1. defect chalcopyrite HgGa2Se4 (I-4): PBEsol theoretical E_gap 0.92 eV; vs observed: band gap 1.95 eV